Calculated properties

rVV10 gives Sn₄S₂TeSe in Pm, #6 (+1.2% biaxial strain in the (001) plane) (remark: doubtful: the k-points may have missed a band edge, or a crossing of bands) a CBM effective mass of 0.36 m_0. r2SCAN meta-GGA gives GaAl₂N₃ in Immm, #71 (+0.8% uniaxial strain along [100]) (remark: doubtful) a hole effective mass (harmonic mean over directions) of 0.741 m_0. rev-vdW-DF2 predicts that Fe7Ru in P-6m2 (at 4 GPa) (remark: doubtful) has a V/N of 10.4 Å3/atom. WC predicts that BaPtSn in P6̄m2, #187 (remark: doubtful) has a mean magnitude of the group velocity on the Fermi surface of 4.267 10⁵ m/s. In the lab, MnPtSn (F-43m) shows a = 6.264 Å (diffraction). DFT (PBE) gives half-Heusler MnPtSn in F4̄3m, #216 a ρ of 10.18 g/cc, an avg. NN distance rNN of 2.694 angstrom, a unit-cell parameter a of 6.220 angstrom and a mean Sn-site bond distance (CN = 4) of 2.694 angstrom. DFT (PBEsol) predicts that InGa₂Al₂N₅ in R3m, #160 (-1.6% biaxial strain in the (11-20) plane) has a V/N of 11.5 Å3/atom. DFT (PBE) gives NiSb2 in Pnnm (+2.4% biaxial strain in the (001) plane, other dimensions held) (remark: doubtful) an E_strained − E_unstrained of 15.28 meV/atom. PET-MAD-S 1.6 (machine-learned potential) predicts that half-Heusler TiPtGe in F-43m has a V/N of 17.5 Å3/atom. HSE06@PBE predicts that GeSi₂ in Cm, #8 has a calculated smallest direct gap of 1.264 eV. Measurements on MgGeO3 (R-3) find a volume of 9.67 Å³/atom (diffraction). SevenNet-l3i5+D3(BJ) (machine-learned potential) predicts that ilmenite-type MgGeO3 in R-3 has a V/N of 9.9 Å3/atom. DFT-LDA predicts that Cd₅Se₂Te₃ in R3̄m, #166 has a V/N of 24.4 Å3/atom. rSCAN predicts that PbGeSi₁₄ in P4̄2m, #111 (remark: doubtful: the gap is so narrow that the bands may be inverted) has a CBM effective mass of 0.21 m_0. DFT (PBEsol) gives L12 Ni3Ge in Pm-3m (at 4 GPa) a mean magnitude of the group velocity on the Fermi surface of 1.645 10⁵ m/s. DFT (PBE) gives TaNb₂V₃N₆ in Pm, #6 (-1% uniaxial strain along [010]) a near-Fermi-level density of states (DOS, window half-width ≈ 0.4 eV) of 0.170 states/eV per atom. B3LYP+D3(BJ) predicts that InGa₃Al₂N₆ in Cm, #8 has a calculated electronic band gap of 3.32 eV. PBE+D3(BJ) gives Zr₂P₃I₃ in Pm, #6 a V/N of 25.1 Å3/atom. Experimentally, Cs2PtCl6 (Fm-3m) has a volume of 29.35 Å³/atom (diffraction). DFT (PBE) gives vacancy-ordered double perovskite caesium hexachloroplatinate a V/N of 33.4 Å3/atom. r2SCAN meta-GGA predicts that Ni4HCl in P2/m (remark: doubtful: it includes the strain energy of another functional's geometry) has a ΔEf of 0.18 eV/atom. DFT (PBEsol) predicts that ScInN₂ in C2/m, #12 (+1.6% biaxial strain in the (001) plane, other dimensions held) (remark: doubtful) has a hole effective mass (harmonic mean over directions) of 0.560 m_0. MACE-MPA-0 (machine-learned potential) predicts that CdZn₃Sn₂O₈ in Imm2, #44 has a ΔEf of -1.61 eV/atom. DFT (PBE) gives Pb₂OBr₂ in Cmmm, #65 a ρ of 7.171 g/cc, an avg. NN distance rNN of 2.775 angstrom, a unit-cell parameter a of 5.329 angstrom, a b of 14.48 angstrom, a cell length c of 3.541 angstrom and a mean Pb-site bond distance (CN = 2) of 2.449 angstrom. PBEsol+D3(BJ) predicts that Ga₄TeSe₃ in P3m1, #156 (-1.5% uniaxial strain along [1-100]) has a calculated electronic band gap of 0.37 eV. PBE+D3(BJ) gives Re₂SSe₃ in P3m1, #156 a near-Fermi-level density of states (DOS, window half-width ≈ 0.2 eV) of 0.717 states/eV per atom. DFT (PBEsol) gives Fe₂PtPd in P4/mmm, #123 a calculated electronic band gap of 0.00 eV.